First-principles data

r²SCAN gives tetragonal MoCo3Ni4 (I4/mmm, no. 139) a cell parameter a of 3.484 angstrom, a c-axis lattice parameter of 14.74 angstrom, a D_calc of 9.423 g/cm^3, a ⟨d_NN⟩ of 2.464 angstrom and a mean interatomic distance between nickel and its 12 nearest neighbouring atoms of 2.511 angstrom.
PBEsol predicts that hexagonal CeCuSi (P63/mmc, no. 194) has a cell parameter a of 4.087 angstrom, a c-axis lattice parameter of 7.906 angstrom, a D_calc of 6.730 g/cm^3, a ⟨d_NN⟩ of 2.599 angstrom and a mean interatomic distance between cerium and its 12 nearest neighbouring atoms of 3.078 angstrom. Experiment gives it a = 4.238, c = 7.988 Å (polycrystal, powder X-ray diffraction).
r²SCAN gives monoclinic Cr2TiTe4 (C2/m, no. 12) a cell parameter a of 14.47 angstrom, a cell length b of 3.960 angstrom, a c-axis lattice parameter of 7.068 angstrom, a D_calc of 6.186 g/cm^3, a ⟨d_NN⟩ of 2.759 angstrom and a cell angle beta (conventional cell) of 118.6 deg.
r²SCAN predicts that monoclinic HfLi2Au2Hg (Cm, no. 8) has a cell parameter a of 9.588 angstrom, a cell length b of 3.342 angstrom, a c-axis lattice parameter of 7.086 angstrom, a D_calc of 12.16 g/cm^3, a ⟨d_NN⟩ of 2.734 angstrom and a cell angle beta (conventional cell) of 108.9 deg.
r²SCAN predicts that tetragonal Ag2ZnGeTe4 (I-4, no. 82) has a cell parameter a of 6.349 angstrom, a c-axis lattice parameter of 12.10 angstrom, a D_calc of 5.883 g/cm^3, a ⟨d_NN⟩ of 2.667 angstrom and a mean interatomic distance between silver and its 4 nearest neighbouring atoms of 2.782 angstrom.
PBEsol predicts that orthorhombic perovskite BTO has a cell parameter a of 3.954 angstrom, a cell length b of 5.655 angstrom, a c-axis lattice parameter of 5.672 angstrom, a D_calc of 6.106 g/cm^3, a ⟨d_NN⟩ of 2.072 angstrom and a mean interatomic distance between barium and its 12 nearest neighbouring atoms of 2.821 angstrom. In the lab, it shows a = 3.99, b = 5.669, c = 5.682 Å (diffraction, on the paper's own axes). In the lab, BaTiO3 (P4mm) shows a density of 5.9 g/cm³ (single crystal, given as specific gravity).
PBEsol gives orthorhombic FeCoNi2 (Pmm2, no. 25) a cell parameter a of 3.478 angstrom, a cell length b of 3.491 angstrom, a c-axis lattice parameter of 6.959 angstrom, a D_calc of 9.124 g/cm^3, a ⟨d_NN⟩ of 2.450 angstrom and a mean interatomic distance between nickel and its 12 nearest neighbouring atoms of 2.464 angstrom.
r²SCAN gives orthorhombic Pt5In (Cmmm, no. 65) a cell parameter a of 4.025 angstrom, a cell length b of 12.01 angstrom, a c-axis lattice parameter of 3.958 angstrom, a D_calc of 18.93 g/cm^3, a ⟨d_NN⟩ of 2.795 angstrom and a mean interatomic distance between indium and its 12 nearest neighbouring atoms of 2.829 angstrom.
r2SCAN+rVV10 predicts that a sheet of PbAt2 (two layers, parallel, At over Pb) has a cell parameter a of 4.607 angstrom, a ⟨d_NN⟩ of 3.313 angstrom, a thickness t measured between outermost atomic centres of 11.27 angstrom and a spacing d between monolayer centers in the bilayer of 7.321 angstrom.
r²SCAN gives hexagonal PdPtGe (P63mc, no. 186) a cell parameter a of 4.091 angstrom, a c-axis lattice parameter of 6.631 angstrom, a D_calc of 12.93 g/cm^3, a ⟨d_NN⟩ of 2.508 angstrom and a mean interatomic distance between germanium and its 7 nearest neighbouring atoms of 2.521 angstrom.
r2SCAN+D3(BJ) gives monoclinic ordered Zr0.5Ti0.5Se2 (C2/m, no. 12) a cell parameter a of 13.74 angstrom, a cell length b of 3.670 angstrom, a c-axis lattice parameter of 6.359 angstrom, a D_calc of 5.305 g/cm^3, a ⟨d_NN⟩ of 2.588 angstrom and a cell angle beta (conventional cell) of 117.4 deg.
r²SCAN gives tetragonal Mg4Ta2Pd3Pt3 (P4/mmm, no. 123) (superlattice with 1/1 periodicity) (remark: doubtful: the k-mesh, or the interpolation on it, may be too coarse) a cell parameter a of 4.149 angstrom and a c-axis lattice parameter of 10.97 angstrom.
r2SCAN+D3(BJ) gives monoclinic USb2O6 (C2/m, no. 12) a cell parameter a of 13.57 angstrom, a cell length b of 3.978 angstrom, a c-axis lattice parameter of 5.090 angstrom, a D_calc of 7.194 g/cm^3, a ⟨d_NN⟩ of 1.935 angstrom and a cell angle beta (conventional cell) of 104.0 deg. Measurements on it find a = 13.49, b = 4.003, c = 5.142 Å (crystal structure determination, on the paper's own axes).
r²SCAN gives orthorhombic TaCoCu2 (Pmmn, no. 59) a cell parameter a of 4.316 angstrom, a cell length b of 4.922 angstrom, a c-axis lattice parameter of 4.741 angstrom, a D_calc of 12.10 g/cm^3, a ⟨d_NN⟩ of 2.451 angstrom and a mean interatomic distance between cobalt and its 12 nearest neighbouring atoms of 2.617 angstrom.
r²SCAN predicts that A15 Cr3Rh has a cell parameter a of 4.587 angstrom, a D_calc of 8.911 g/cm^3, a ⟨d_NN⟩ of 2.361 angstrom and a mean interatomic distance between rhodium and its 12 nearest neighbouring atoms of 2.564 angstrom. Experiment gives it a = 4.673 Å (A15).
r²SCAN gives PtCoO2 delafossite a cell parameter a of 2.825 angstrom, a c-axis lattice parameter of 17.85 angstrom, a D_calc of 11.55 g/cm^3, a ⟨d_NN⟩ of 1.924 angstrom and a mean interatomic distance between platinum and its 2 nearest neighbouring atoms of 2.003 angstrom. In the lab, PtCoO2 (R-3m) shows a = 2.823, c = 17.808 Å (delafossite, hexagonal setting, powder XRD).